Computed values

Crystal & Space group & Functional & Remark & Formation energy from the elements [eV per atom] & experiment \\
\hline
orthorhombic Ca$_2$RuNi$_2$ & Immm & DFT-PBEsol & - & -0.02 & - \\
tetragonal WRh$_2$Al & P4/mmm & DFT-HSE06 & doubtful: it includes the strain energy of another functional's geometry & -0.77 & - \\
tetragonal YCuPb$_5$ & P4/mmm & DFT-HSE06 & - & -0.11 & - \\
SnGe2SSeTe & Cm & optB88-vdW & - & -0.34 & - \\
monoclinic GePbSi$_2$C$_3$Sn & Cm & DFT-PBEsol & - & 0.62 & - \\
cubic ZrPd$_3$ & Pm$\bar{3}$m & r2SCAN-L & - & -0.76 & ZrPd3 (P63/mmc): formation enthalpy = -337.6 kJ/mol (powder, direct synthesis calorimetry) \\
monoclinic scandium orthophosphate & P2$_1$/c & RPA@r2SCAN & - & -2.71 & - \\
monoclinic RbGaBr$_3$ & C2/m & DFT-r2SCAN & - & -1.52 & - \\
orthorhombic TaMnIrNi & Pmmm & r2SCAN+rVV10 & - & -0.43 & - \\
rhombohedral BaTaN$_2$ & R$\bar{3}$m & PET-OMat-S (machine-learned potential) & - & -0.89 & - \\
orthorhombic Lu$_4$Pd$_3$PtP$_4$ & Fmm2 & DFT-PBEsol & - & -1.25 & - \\
TiNbGe4 & F222 & r2SCAN+SOC & - & -0.36 & - \\
tetragonal TiPt$_2$Ni & I4/mmm & rev-vdW-DF2 & - & -0.78 & - \\
tetragonal CaCoRuGe$_2$ & I$\bar{4}$m2 & DFT-PBEsol & - & -0.51 & - \\
tetragonal Y$_2$OsAgC & P4/mmm & DFT-HSE06 & - & -0.46 & - \\
AgGaSTe & Cc & DFT-PBEsol & - & -0.35 & - \\
cubic Li$_2$CaSi & F$\bar{4}$3m & DFT-PBEsol & - & -0.28 & - \\
orthorhombic TaMoRuPt & Pmmm & DFT-r2SCAN & - & -0.38 & - \\
cubic NbSi & P2$_1$3 & WC & doubtful: it includes the strain energy of another functional's geometry & -0.52 & - \\
hexagonal chromium diarsenide & P$\bar{6}$m2 & RPA@r2SCAN & - & -0.09 & - \\
ZrZn2Ga & I4/mmm & DFT-r2SCAN & - & -0.24 & - \\
tetragonal PtAl$_5$ & I4/mcm & DFT-HSE06 & - & -0.52 & - \\
Ti2HfBi & P4/mmm & DFT-PBEsol & - & -0.16 & - \\
orthorhombic AgLaY & Cmcm & rev-vdW-DF2 & doubtful: it includes the strain energy of another functional's geometry & -0.19 & - \\